Simulation summary

When AgIn₂Ni (P3m1) is calculated with PBEsol, the unit-cell parameter a is 3.148 Å, the c lattice constant is 8.673 Å, the ρ is 8.840 g/cm³ and the average nearest-neighbour interatomic distance is 2.673 Å. When Ti2ZnGa3 (Cmmm) is calculated with r2SCAN, the unit-cell parameter a is 3.793 Å, the lattice parameter b is 12.10 Å, the c lattice constant is 3.968 Å, the ρ is 6.755 g/cm³, the average nearest-neighbour interatomic distance is 2.689 Å and the minimum distance from Ti to its nearest neighbors is 2.692 Å. When Y6IrO12 (R-3) is calculated with r2SCAN, the unit-cell parameter a is 9.763 Å, the c lattice constant is 9.331 Å, the ρ is 5.935 g/cm³, the average nearest-neighbour interatomic distance is 2.102 Å, the minimum distance from O to its nearest neighbors is 1.956 Å and the distance from oxygen to the furthest atom in its first coordination sphere is 2.287 Å. When Ce₃La₃MgSn (P4̄m2) (under biaxial strain of +3% in the (110) plane) is calculated with PBEsol, the unit-cell parameter a is 4.903 Å, the c lattice constant is 9.874 Å, the ρ is 6.864 g/cm³, the average nearest-neighbour interatomic distance is 3.389 Å, the minimum distance from Ce to its nearest neighbors is 3.389 Å and the distance from cerium to the furthest atom in its first coordination sphere is 3.543 Å. When C₃H₃N₃S₃ (P1̄) is calculated with r²SCAN+D3(BJ), the unit-cell parameter a is 6.903 Å, the lattice parameter b is 8.803 Å, the c lattice constant is 11.32 Å, the ρ is 1.833 g/cm³, the average nearest-neighbour interatomic distance is 1.265 Å and the minimum distance from H to its nearest neighbors is 1.022 Å. Experimentally, it has a = 6.969, b = 8.807, c = 11.356 Å (single crystal, 173 K, single-crystal X-ray diffraction, on the paper's own axes). We ran r2SCAN on HgSnBi2 (Pmmn) and found that its unit-cell parameter a is 3.336 Å, its lattice parameter b is 6.204 Å, its c lattice constant is 11.54 Å, its ρ is 10.26 g/cm³ and its average nearest-neighbour interatomic distance is 3.103 Å. We ran HSE06 on B₆NP₅ (Pmm2) and found that its unit-cell parameter a is 3.104 Å, its lattice parameter b is 9.321 Å, its c lattice constant is 4.368 Å, its ρ is 3.072 g/cm³, its average nearest-neighbour interatomic distance is 1.827 Å and its minimum distance from B to its nearest neighbors is 1.600 Å. We ran PBEsol on Co₃Ir₃W₂ (P6̄m2) and found that its unit-cell parameter a is 5.352 Å, its c lattice constant is 4.184 Å, its ρ is 17.93 g/cm³, its average nearest-neighbour interatomic distance is 2.595 Å, its minimum distance from Ir to its nearest neighbors is 2.597 Å and its distance from iridium to the furthest atom in its first coordination sphere is 2.748 Å. We ran r2SCAN on Ga5N2P2As (Imm2) and found that its unit-cell parameter a is 3.652 Å, its lattice parameter b is 3.652 Å, its c lattice constant is 24.97 Å, its ρ is 5.120 g/cm³, its average nearest-neighbour interatomic distance is 2.187 Å and its minimum distance from P to its nearest neighbors is 2.309 Å. When HfSSe (P6₃mc) is calculated with r²SCAN+rVV10, the unit-cell parameter a is 3.687 Å, the c lattice constant is 12.23 Å, the ρ is 6.678 g/cm³ and the average nearest-neighbour interatomic distance is 2.580 Å. When RbRuS₂ (C2/c) (at a pressure of 1.5 GPa) is calculated with r2SCAN, the unit-cell parameter a is 7.026 Å, the lattice parameter b is 11.23 Å, the c lattice constant is 5.448 Å, the ρ is 4.207 g/cm³, the average nearest-neighbour interatomic distance is 2.513 Å and the minimum distance from Rb to its nearest neighbors is 3.333 Å. When MoS₆SnV (P3m1) (at a pressure of 3 GPa) is calculated with rev-vdW-DF2, the unit-cell parameter a is 3.367 Å, the c lattice constant is 16.52 Å, the ρ is 4.689 g/cm³, the average nearest-neighbour interatomic distance is 2.442 Å, the minimum distance from Mo to its nearest neighbors is 2.442 Å and the distance from molybdenum to the furthest atom in its first coordination sphere is 2.442 Å. We ran r2SCAN on GaBP2 (P3m1) (-1.6% biaxial strain in the (11-20) plane) and found that its unit-cell parameter a is 3.473 Å, its c lattice constant is 11.65 Å, its ρ is 3.845 g/cm³, its average nearest-neighbour interatomic distance is 2.078 Å, its minimum distance from Ga to its nearest neighbors is 2.227 Å and its distance from gallium to the furthest atom in its first coordination sphere is 2.308 Å. We ran r2SCAN on CuLa₂NiSi₄ (Amm2) and found that its unit-cell parameter a is 4.101 Å, its lattice parameter b is 4.249 Å, its c lattice constant is 16.81 Å, its ρ is 5.810 g/cm³ and its average nearest-neighbour interatomic distance is 2.555 Å. When rhombohedral cadmium titanium oxide (at a pressure of 6 GPa) is calculated with r2SCAN, the unit-cell parameter a is 5.219 Å, the c lattice constant is 14.66 Å, the ρ is 6.002 g/cm³, the average nearest-neighbour interatomic distance is 1.943 Å, the minimum distance from Cd to its nearest neighbors is 2.200 Å and the distance from cadmium to the furthest atom in its first coordination sphere is 2.389 Å. When CdTiO3 (ilmenite, R-3) at ambient pressure is measured, a = 5.248, c = 14.906 Å (low-temperature form) and the density is 5.8 g/cm³. When AlGaMn (P4₂/mmc) is calculated with r2SCAN, the unit-cell parameter a is 4.299 Å, the c lattice constant is 5.267 Å, the ρ is 5.175 g/cm³ and the average nearest-neighbour interatomic distance is 2.521 Å. We ran r2SCAN on Li₂Se₄SnSr (I4̄2m) and found that its unit-cell parameter a is 7.034 Å, its c lattice constant is 8.300 Å, its ρ is 4.335 g/cm³ and its average nearest-neighbour interatomic distance is 2.635 Å. We ran r²SCAN+D3(BJ) on C4H12Br4FeP (F-43m) (at 1 GPa) and found that its unit-cell parameter a is 10.68 Å, its ρ is 2.545 g/cm³, its average nearest-neighbour interatomic distance is 1.403 Å, its minimum distance from Fe to its nearest neighbors is 2.333 Å, its distance from iron to the furthest atom in its first coordination sphere is 2.333 Å and its change in cell volume is -8.467 %. When Mg₅SSe₄ (Immm) is calculated with r2SCAN, the unit-cell parameter a is 3.824 Å, the lattice parameter b is 5.414 Å, the c lattice constant is 19.14 Å, the ρ is 3.935 g/cm³ and the average nearest-neighbour interatomic distance is 2.680 Å. We ran r2SCAN on Hf₂N₄Sc₃ (R3̄m) (+1% [0001] uniaxial strain) and found that its unit-cell parameter a is 3.193 Å, its c lattice constant is 39.77 Å, its ρ is 7.771 g/cm³, its average nearest-neighbour interatomic distance is 2.243 Å, its minimum distance from Sc to its nearest neighbors is 2.226 Å and its distance from scandium to the furthest atom in its first coordination sphere is 2.265 Å. When Al₄In₂PSb₅ (Cm) (under biaxial strain of -2.4% in the (001) plane) is calculated with HSE06, the unit-cell parameter a is 22.13 Å, the lattice parameter b is 4.270 Å, the c lattice constant is 7.655 Å, the ρ is 4.742 g/cm³, the average nearest-neighbour interatomic distance is 2.570 Å and the minimum distance from P to its nearest neighbors is 2.362 Å. When CaGa₂P₄Sr₂ (P1) is calculated with r2SCAN, the unit-cell parameter a is 6.591 Å, the lattice parameter b is 8.215 Å, the c lattice constant is 8.257 Å, the ρ is 3.667 g/cm³, the average nearest-neighbour interatomic distance is 2.575 Å and the minimum distance from Ga to its nearest neighbors is 2.359 Å. We ran r2SCAN on TiB (Pnma) (-1.2% biaxial strain in the (010) plane) and found that its unit-cell parameter a is 6.031 Å, its lattice parameter b is 3.057 Å, its c lattice constant is 4.501 Å, its ρ is 4.696 g/cm³, its average nearest-neighbour interatomic distance is 2.073 Å and its minimum distance from Ti to its nearest neighbors is 2.331 Å. Measurements on TiB (Pnma) find a = 6.12, b = 3.06, c = 4.56 Å (diffraction, on the paper's own axes). Measurements on unstrained TiB (Pnma) find a density of 4.57 g/cm³. When S₈Sn₂TaZr (P2/m) (under biaxial strain of -1.2% in the (100) plane) is calculated with r²SCAN+D3(BJ), the unit-cell parameter a is 8.775 Å, the lattice parameter b is 3.540 Å, the c lattice constant is 8.622 Å, the ρ is 4.773 g/cm³, the average nearest-neighbour interatomic distance is 2.509 Å and the minimum distance from Ta to its nearest neighbors is 2.455 Å.